DFT results

compound	space group	case	theory	remark	highest Γ-point phonon frequency [cm⁻¹]	experiment
BiScS3	P21/m	-	PBEsol	without LO-TO splitting	338	-
Sc2Rh4ZnGa	P4/mmm	-	MACE-MPA-0 (machine-learned potential)	without LO-TO splitting	266	-
Ni2CuAl	P4/mmm	-	PET-OMat-S (machine-learned potential)	without LO-TO splitting	320	-
tetragonal SrLa2S2F4	I4/mmm	-	HSE06	without LO-TO splitting	378	-
orthorhombic Ta3WCo2	Fmm2	+0.75% isotropic strain within the (001) plane	r2SCAN	without LO-TO splitting	344	-
rhombohedral InGaPAs	R3m	-4.5% isotropic strain within the (0001) plane	PBEsol	without LO-TO splitting	371	-
NaGeO6I	P312	-2% biaxial strain in the (0001) plane	r2SCAN	without LO-TO splitting	736	-
In3AlAsSb3	R3m	-	PBEsol	without LO-TO splitting	310	-
AuAlS2	R-3m	-	PET-OMAD-S (machine-learned potential)	without LO-TO splitting	464	-
monoclinic silica (SiO2)	C2	-2.4% isotropic strain within the (010) plane	PBEsol	without LO-TO splitting	1199	unstrained SiO2 (rutile (stishovite), P42/mnm): highest zone-centre phonon 967 cm⁻¹ (Raman scattering)
rhombohedral CdLa2VO6	R-3	-	HSE06	without LO-TO splitting	709	-
cubic K2LiAlH6	Fm-3m	-	LDA	without LO-TO splitting	1507	-